crystal, symmetry, experimental value, theory, volume [Å³/atom]
AgMgO2, P63/mmc, -, r²SCAN, 12.3
CsCoTiO4, P21/m, -, r²SCAN+rVV10, 14.4
Ca2Au2Pb, P4/mbm, "volume 24.72 Å³/atom (293 K, diffraction)", r²SCAN, 24.9
beta-PbF2, -, volume 17.38 Å³/atom (diffraction), r²SCAN+rVV10, 17.1